First-principles data

[GFN1-xTB (tight binding)] ordered Sn0.5Ge0.5 in F222, orthorhombic, -1.2% equibiaxial strain in (100): mean atomic volume = 20.0 A^3/atom
[rigid-ion Morse (force field)] ordered Sn0.75Ge0.25O2 in I-42m, tetragonal, at 15 gigapascals: mean atomic volume = 10.3 A^3/atom
[DFT-r2SCAN] zinc-blende CuO: mean atomic volume = 11.1 A^3/atom [experiment: CuO (C2/c): volume = 10.13 Å³/atom (diffraction)]
[optB88-vdW] ordered InTe0.375Se0.375S0.25 in P3m1, trigonal, +1.2% [1-100] uniaxial strain: mean atomic volume = 33.1 A^3/atom
[DFT-PBE] ordered HgS0.4Se0.4Te0.2 in Imm2, orthorhombic, ordered Imm2 structure with 29% unlike-atom pairs: mean atomic volume = 30.6 A^3/atom
[DFT (LDA)] Co3 Hf1 Si4 in Pm, monoclinic: mean atomic volume = 12.0 A^3/atom
[SevenNet-l3i5 (machine-learned potential)] Sn2GeSi3P8 in Pm: mean atomic volume = 24.7 A^3/atom
[PET-OMAD-S (machine-learned potential)] O2 Te1 in P42/mnm, tetragonal: mean atomic volume = 14.7 A^3/atom [experiment: volume = 14.50 Å³/atom (diffraction)]
[PET-OMat-S (machine-learned potential)] Ge2 Ni3 Pt3 Si1 in Pm, monoclinic, -3% equibiaxial strain in (001): mean atomic volume = 13.5 A^3/atom
[DFT-PBE] ScGaAs2 in P3m1, at 4 GPa: mean atomic volume = 24.9 A^3/atom
[DFT-r2SCAN] Ga3 Mg1 in Pm-3m, cubic: mean atomic volume = 17.8 A^3/atom
[PET-OMat-S (machine-learned potential)] ordered Sc0.25Ga0.25Al0.5N in P-42m, tetragonal: mean atomic volume = 11.9 A^3/atom
[DFT-PBE] Sr2SnPbO6 in P4/mmm, at 4 GPa: mean atomic volume = 14.3 A^3/atom
[DFT-PBEsol] Li2 Pb1 Se4 Ti1 in Pmm2, orthorhombic: mean atomic volume = 21.8 A^3/atom
[DFT-PBEsol] AlTaN2O in C2/m, +1.6% biaxial strain in the (001) plane: mean atomic volume = 12.1 A^3/atom
[PBE+D3(BJ)] Mo1 S1 Te1 in P3m1, trigonal: mean atomic volume = 20.5 A^3/atom